How well do first-principles methods describe Na6UMo4O18 (P-1)?

Volume: calculated: r²SCAN 15.01 Å³/atom | experiment: 14.95 Å³/atom (diffraction)